First-principles data

Task: estimate the vdW-DF2 result for bismuth zinc oxyborate [Pba2, #32].
Answer: E_form -1.99 eV atom⁻¹

Task: estimate the RPBE result for AuYGe [P6_3mc, #186].
Answer: E_form -0.82 eV atom⁻¹

Task: estimate the r2SCANh result for beta-cadmium tellurite.
Answer: computed Eg (direct) 3.88 eV

Task: estimate the PBE result for monoclinic MnCuO2.
Answer: V/N 11.8 A^3/atom
Experimentally, MnCuO2 (C2/m) has a volume of 11.38 Å³/atom (diffraction).

Q: What does revPBE+D3 give for Cd2SrSb2 [P-3m1, #164]?
A: The cell parameter a is 4.693 Å and the c is 7.680 Å.
In experiments on it, a = 4.709, c = 7.822 Å (diffraction).

Task: estimate the HSE06 result for spinel Sc2CdS4.
Answer: E_form -1.78 eV atom⁻¹

Task: estimate the r2SCANh result for cesium hexaiodotellurate [Fm-3m, #225].
Answer: cell parameter a 11.863 Å
As measured, Cs2TeI6 (Fm-3m) has a = 11.7 Å (K2PtCl6 type, X-ray powder diffraction).

Task: estimate the HSEsol result for FeTe2O5Br [P2_1/c, #14].
Answer: Debye temperature θD 251 K

Q: What does HSE06+D3 give for rock-salt strontium sulphide [Fm-3m, #225]?
A: The low-frequency dielectric constant is 9.8.
Experiment gives SrS (Fm-3m) a static permittivity of 9.4.

Q: What does rev-vdW-DF2 give for orthorhombic PtSi [Pnma]?
A: The cell parameter a is 5.654 Å, the unit-cell parameter b is 3.622 Å and the c is 5.963 Å.
In the lab, it shows a = 5.577, b = 3.587, c = 5.916 Å (diffraction, on the paper's own axes).

Task: estimate the BEEF-vdW result for BiAgP2S6 [P-1, #2] (remark: it relaxed far from the starting structure).
Answer: V/N 24.6 A^3/atom
Experiment gives it a volume of 21.67 Å³/atom (293 K, diffraction).

Q: What does revPBE+D3 give for HoPt2 [Fd-3m]?
A: The cell parameter a is 7.557 Å.
In the lab, it shows a = 7.591 Å (diffraction).